Computed values

compound; space group; case; experiment; method; remark; result
tetragonal Ga1 O4 Sr1 Y1; I4mm; -; -; PET-MAD-S 1.6 (machine-learned potential); -; volume per atom 12.5 Å3/atom
CdSn5O6; P4mm; -; -; AM05; doubtful: it includes the strain energy of another functional's geometry; formation energy -1.14 eV atom⁻¹
hexagonal Be5 Hf1; P6/mmm; [11̄00], [0001] shear strain component = +1.5%; -; MACE-MPA-0 (machine-learned potential); -; "strain energy per atom 0.984 meV atom⁻¹; shear component of the stress tensor 2.063 GPa"
hexagonal Co6 Ge6 Zr1; P6/mmm; -1.6% biaxial strain parallel to (112̄0); unstrained Co6 Ge6 Zr1 (P6/mmm): volume 13.32 Å³/atom (diffraction); PET-OMAD-S (machine-learned potential); -; volume per atom 12.5 Å3/atom
Zn5S4Se; I-4m2; -; -; r2SCAN+D3(BJ); doubtful: it includes the strain energy of another functional's geometry; formation energy -0.97 eV atom⁻¹
Cu1 O4 Sn3; -; freestanding sheet, +6% in-plane uniaxial strain perpendicular to the shortest lattice vector; -; PBEsol; -; "average distance from each atom to its closest neighbor 2.069 angstrom; vertical distance between the top and bottom atoms 2.297 angstrom; shortest Cu–X distance (X in the first shell) 1.954 angstrom; longest Cu–neighbour distance in the first coordination sphere 1.954 angstrom; transverse in-plane strain ε_trans -0.477 %"
AgAu3Cu2Sn2; Pm; -3% biaxial strain in the (001) plane; -; PBE; -; volume per atom 18.5 Å3/atom
cubic S; Pm3̄m; +1% axial strain in the [111] direction; unstrained S (Fddd): volume 26.15 Å³/atom (293 K, diffraction); PBE; doubtful: the k-mesh, or the interpolation on it, may be too coarse; volume per atom 17.1 Å3/atom
beta-Pb3P2O8; R-3m; +1% biaxial strain in the (11-20) plane; -; LDA; -; effective mass of electrons 0.52 m_0
Sc3InAl2N6; Cm; +0.75% biaxial strain in the (001) plane; -; PBE; doubtful; orientationally averaged effective hole mass (harmonic average) 0.630 m_0
tetragonal Ge1 O2 Pb1; P4/nmm; -; -; PBE; doubtful: it includes the strain energy of another functional's geometry; formation energy -1.03 eV atom⁻¹
trigonal Cs2 I6 Ti1 W1; P3̄m1; -; -; PBE; -; "unit-cell edge length a 8.858 angstrom; lattice parameter c 5.794 angstrom; crystallographic density D_x 5.311 g/cm3; average distance from each atom to its closest neighbor 3.062 angstrom"
TiTaCo2Si2; P21/m; -; -; PET-OMat-S (machine-learned potential); -; formation energy -0.76 eV atom⁻¹
laffittite (AgHgAsS₃); -; -; -; PBEsol; doubtful; orientationally averaged effective hole mass (harmonic average) 0.807 m_0
beta-LaSc₃B₄O₁₂; R32; -; -; HSEsol; -; theoretical bandgap 6.40 eV
tetragonal ordered Sc₀.₅Al₀.₅N; P4/mmm; -; -; r2SCAN; without LO-TO splitting; top zone-centre optical mode 651 cm^-1
rhombohedral ordered Sr₀.₅Ca₀.₅O; R3̄m; +1.2% axial strain in the [0001] direction; -; PBEsol; -; orientationally averaged effective hole mass (harmonic average) 0.809 m_0
PdNiGe2; Pmc21; -3% biaxial strain in the (001) plane; -; PBEsol; -; volume per atom 14.2 Å3/atom
hexagonal As1 Ga1; P6₃/mmc; -; As1 Ga1 (F-43m): volume 22.59 Å³/atom (diffraction); PET-OMat-S (machine-learned potential); -; volume per atom 19.7 Å3/atom
SnGeSi6O16; C2; +2% biaxial strain in the (010) plane, other dimensions held; -; PBEsol; doubtful; orientationally averaged effective hole mass (harmonic average) 3.171 m_0
monoclinic Ge1 O6 Zr2; C2; -; -; SevenNet-l3i5 (machine-learned potential); doubtful; lowest ω_opt(Γ) (< 0 if imaginary) 37.67 cm^-1
BaSrTi2O6; Fm-3m; -; -; LDA; -; "Hill shear modulus 125.2 GPa; Young's modulus (Voigt–Reuss–Hill average) 310.1 GPa; elastic stiffness c11 361.6 GPa; elastic stiffness c12 115.7 GPa; elastic stiffness c44 126.7 GPa"
rhombohedral Co1 Mo1; R3̄m; -0.75% biaxial strain parallel to (0001); -; PBE; -; magnetic moment per atom 0.00 μ_B/atom
SnGeBi2Te5; Cm; +3.6% uniaxial strain along [100]; -; PBEsol; -; volume per atom 33.1 Å3/atom
tetragonal Bi1 La2 O6 Ti1; P4/mmm; -; -; revPBE; doubtful; DOS near E_F (about ±0.2 eV) 0.487 states/eV per atom
HgPbSTe; R3m; -; -; HSEsol; -; theoretical min. direct gap 0.761 eV
rock salt MgSe; Fm3̄m; -; -; vdW-DF-cx; -; volume per atom 21.0 Å3/atom
trigonal In3 S1 Te2; P3̄m1; -1.5% biaxial strain parallel to (0001); -; PBE; -; "DOS near E_F (about ±0.2 eV) 0.428 states/eV per atom; strain energy per atom 2.268 meV atom⁻¹; direction-averaged in-plane stress σ_ip (positive for tension) -0.947 GPa"
Ruddlesden-Popper Ca₂MnO₄; I4₁/acd; -; -; PBE+U; -; volume per atom 11.9 Å3/atom
orthorhombic Nb1 O6 Pb2 Sb1; Amm2; +0.8% biaxial strain parallel to (001); -; PBE; -; orientationally averaged effective hole mass (harmonic average) 0.919 m_0
Ti8C5; R-3m; -; -; SevenNet-l3i5 (machine-learned potential); -; formation energy -0.81 eV atom⁻¹
GaAlN2; P3m1; P3m1 order with 50% unlike pairs; -; MACE-MPA-0 (machine-learned potential); -; total energy minus that of the P3m1 configuration in which 17% of pairs are unlike 2.929 meV atom⁻¹